Computed values

Crystal & Space group & Case & Functional & Remark & Result & experiment \\
\hline
Cs3(SH)2(SeH) & P-1 & - & hybrid DFT (HSE06) & - & atomic volume 33 Å³ per atom & - \\
Ba2CeBiO6 & P-1 & - & DFT (r2SCAN) & - & magnetic moment 0.0 μB per atom & - \\
In$_2$Ga$_3$AlAs$_6$ & P2$_1$ & - & hybrid DFT (HSE06) & - & calculated minimum vertical gap between the valence and conduction bands 1.32 eV; calculated electronic band gap E$_g$ with SOC included 1.20 eV & - \\
Fe6GaSb3 & P63/m & - & DFT (r2SCAN) & - & heat of formation 0.1 eV/atom & - \\
Pd4Si & Cmmm & (110) surface & DFT (r2SCAN) & - & surface energy σ 1.5 J m-2 & - \\
CaTiTeO$_6$ & Pna2$_1$ & - & DFT (r2SCAN) & - & elastic shear modulus 90 GPa; Young's modulus 223 GPa & - \\
Bi$_2$Cr$_5$O$_{18}$ & P1 & - & hybrid DFT (HSE06) & - & calculated minimum vertical gap between the valence and conduction bands 2.90 eV; calculated electronic band gap E$_g$ with SOC included 2.94 eV & - \\
CaHgO2 & R-3m & - & DFT (r2SCAN) & - & mass per unit volume 6.56 g/cc; energy relative to the most stable decomposition products -110 meV per atom; cohesive energy per atom 3.98 eV/atom & - \\
(101)-oriented L10 FePd surface & - & - & DFT (r2SCAN) & - & surface energy σ 1.8 J m-2 & - \\
Cu2GaAlO4 & P-3m1 & - & DFT (r2SCAN) & - & magnetic moment 0.0 μB per atom & - \\
Cs$_2$ZnTe$_2$ & P-4m2 & - & r2SCAN+rVV10 & - & magnetic moment 0.0 μB per atom & - \\
Cu(N$_2$)(PF$_6$) & P2$_1$3 & - & r2SCAN+rVV10 & - & heat of formation -2.0 eV/atom & - \\
(100)-oriented Ag$_2$HgGeS$_4$ surface & Pc & - & DFT (r2SCAN) & - & surface energy σ 0.3 J m-2 & - \\
In2Zr9N9 & I4/mmm & - & DFT (r2SCAN) & - & heat of formation -1.7 eV/atom & - \\
Rb$_4$Sr$_2$ZrNbO$_7$N & Pc & - & r2SCAN+rVV10 & - & calculated VBM–CBM gap 3.3 eV & - \\
V$_5$ReSi$_2$ & P-4m2 & - & DFT (r2SCAN) & - & elastic shear modulus 140 GPa; Young's modulus 350 GPa & - \\
TiO$_2$ & Fmm2 & - & hybrid DFT (HSE06) & - & calculated VBM–CBM gap 3.4 eV & TiO2 (phase not stated): band gap = 3.2 eV \\
(11-20)-oriented CaNi$_2$Zn$_3$ surface & P6/mmm & no spin & DFT (r2SCAN) & - & vacuum work function 3.8 eV & - \\
CsMgBi & P6$_3$/mmc & - & hybrid DFT (HSE06) & without spin-orbit coupling & calculated VBM–CBM gap 0.6 eV & - \\
Ag$_2$InGaTe$_2$Se$_2$ & C2 & - & an optimally tuned hybrid with spin-orbit coupling & - & calculated VBM–CBM gap 1.2 eV & - \\
Sr2Al2O5 & Ima2 & - & DFT (r2SCAN) & - & elastic shear modulus 64 GPa; Young's modulus 166 GPa & - \\
(21-30)-oriented Hf$_5$NiSb$_3$ surface & P6$_3$/mcm & no spin & DFT (r2SCAN) & - & vacuum work function 4.1 eV & - \\
SmZnAsO & R-3m & - & hybrid DFT (HSE06) & 4f levels left out & calculated minimum vertical gap between the valence and conduction bands 1.25 eV; calculated electronic band gap E$_g$ with SOC included 1.03 eV & SmZnAsO (P4/nmm): band gap = 1.9 eV (optical) \\
La5RhTe4 & C2/m & - & r2SCAN+rVV10 & - & heat of formation -1.6 eV/atom & - \\